Computed values

formula, space group, system, method, remark, result, lab value
NpGdTe4, P4mm, -, r2SCAN, -, atomic volume 30 Å^3/atom, -
Bi2Ca3O, Cmcm, -, r²SCAN+rVV10, -, ν_NQR of the highest-frequency ²⁰⁹Bi line 145.1 MHz, -
NiMoP, P-62m, -, r2SCAN, -, atomic volume 12 Å^3/atom, volume 12.24 Å³/atom (diffraction)
half-Heusler NiMgSb, F-43m, -, r²SCAN+rVV10, -, G 52 GPa; E-modulus 132 GPa, -
Ta5B6, Cmmm, -, "the Boltzmann equation for a metal (on r²SCAN's electron-phonon coupling, with PBEsol's spin-orbit correction)", -, "conduction-electron mean free path at 300 K calculated with r2SCAN plus any correction for spin-orbit interaction 10.5 nm; resistivity due to phonon scattering at 300 K, calculated with the r2SCAN functional and any correction for spin-orbit interaction 13.79 μΩ·cm; r2SCAN resistivity of a square wire of width 8 nm at 300 K, including any spin-orbit correction 25.9 μΩ·cm; electron transport relaxation time τtr at 300 K (Drude model, r2SCAN, incl. any SOC correction) 14.3 fs; ρ_max/ρ_min over crystal directions 1.22; e-ph-limited resistivity at 300 K, minimised over current direction 12.64 μΩ·cm", -
Gd2Co7-type Fe7Th2, -, -, r2SCAN, -, computed band-gap energy 0.0 eV, -
Sr3Fe2O7, I4/mmm, -, r2SCAN, the magnetic order is undecided, maximum on-site magnetic moment 3.18 Bohr magnetons; saturation magnetisation μ_0M_s 0.62 T; spin polarization ratio at the Fermi energy (absolute value) 55 %; FM stabilisation energy against the most favourable competing order 0.0 meV per magnetic atom, "ordered moment 3.58 μB (for Fe, give or take 0.11, the in-plane moment of an elliptical helix, smaller along c, at 10 K, by neutron diffraction, on a single crystal)"
V5SiC2, Immm, -, r2SCAN, -, ρ 5.75 g/cc; energy relative to competing phases 93 meV/atom; cohesive energy per atom 5.94 eV atom⁻¹; N(EF) 0.55 per eV per atom, -
Ga4HfC4, P-3m1, -, r2SCAN, -, ΔHf 0.1 eV atom⁻¹, -
Cd4RbAs3, R-3m, -, r²SCAN+rVV10, -, magnetic moment 0.0 Bohr magnetons per atom, -
AlNd3Se6, Cmc21, -, G0W0 from r²SCAN, 4f levels left out, "computed smallest direct gap from G₀W₀, neglecting the electron–hole interaction 3.12 eV", -
AgTe2, Pa-3, -, r²SCAN+rVV10, -, incompressibility 50 GPa, -
chalcopyrite InAgS2, I-42d, -, r2SCAN, -, optical dielectric constant calculated with r2SCAN 6.64, -
InSbP4O14, Pna21, -, r2SCAN, -, ρ 3.78 g/cc; energy relative to competing phases -3 meV/atom; cohesive energy per atom 5.08 eV atom⁻¹, -
YRh2Si, P63/mmc, -, r2SCAN, -, median-to-maximum ratio of the plasma frequencies along the three principal axes 0.37; α_sol (flat surface) 38 %; visible light transmission (VLT) at 200 nm film thickness 0.00 %; negative of the ratio of the real to the imaginary part of the permittivity at 555 nm 0.16; reflectance at 555 nm 59 %; reflectance difference between polarizations at 555 nm 11 points, -
SrInBi, P4/nmm, -, r²SCAN+rVV10, -, plasma frequency along the a axis 2.93 eV; plasma frequency ωp along b 2.93 eV; c-axis plasma energy ħω_p 2.98 eV; intraband plasma frequency maximised over crystal directions 2.98 eV, -
Zn2Cu10Ca, Fmmm, (010) surface plane, r2SCAN, -, E_surf 1.3 J/m2, -
VB2O4, C2/c, -, r²SCAN+U+rVV10, -, maximum on-site magnetic moment 2.17 Bohr magnetons; saturation magnetisation μ_0M_s 0.00 T; FM stabilisation energy against the most favourable competing order -246 meV per magnetic atom, -
Ti4InAlN2, P-3m1, -, r2SCAN, "without scattering by electrons; metallic, and in good metals electrons carry most of the heat; the lattice part leaves out scattering by electrons, so may be too high", "a-axis lattice thermal conductivity at 300 K (r2SCAN, phonon BTE) 27.45 W/m·K; BTE-calculated b-direction phonon thermal conductivity κph at 300 K in r2SCAN 27.45 W/m·K; lattice thermal conductivity along [001] at 300 K obtained by solving the BTE with r2SCAN force constants 5.78 W/m·K; isotopically pure average lattice thermal conductivity at 300 K (r2SCAN, BTE) 21.36 W/m·K; lattice thermal conductivity along the most conductive direction at 300 K (BTE, r2SCAN) 27.45 W/m·K", -
rhombohedral Nb2PbO6, R3m, -, HSE06, -, magnetic moment 0.0 Bohr magnetons per atom, -
NbGeH, P-6m2, (10-10) surface plane, r2SCAN, -, E_surf 1.9 J/m2, -
BaGe2, Pnma, -, r²SCAN+rVV10, -, "a-axis lattice thermal conductivity at 300 K (r2SCAN, phonon BTE) 1.03 W/m·K; BTE-calculated b-direction phonon thermal conductivity κph at 300 K in r2SCAN 1.31 W/m·K; lattice thermal conductivity along [001] at 300 K obtained by solving the BTE with r2SCAN force constants 1.17 W/m·K; mean free path above which phonons carry half of the heat at 300 K (Boltzmann transport, r²SCAN) 24.9 nm; isotopically pure average lattice thermal conductivity at 300 K (r2SCAN, BTE) 1.18 W/m·K; τ_4ph⁻¹/τ_tot⁻¹ for heat-carrying modes (r2SCAN-BTE, T = 300 K) 9.2 %", -
Sr2P2Se6, P21/c, -, r²SCAN+rVV10, -, Debye-averaged speed of sound 2.11 km/s; maximum speed of sound in any direction 3.84 km/s; speed of the slowest acoustic mode in its slowest direction 1.56 km/s; Zac (polycrystalline) 15.5 MRayl; minimum lattice thermal conductivity at 300 K (Cahill model) 0.44 W/m·K, -
NiGeTeO6, P-31c, -, r²SCAN+U, -, maximum on-site magnetic moment 1.76 Bohr magnetons; saturation magnetisation μ_0M_s 0.00 T; FM stabilisation energy against the most favourable competing order -6 meV per magnetic atom, -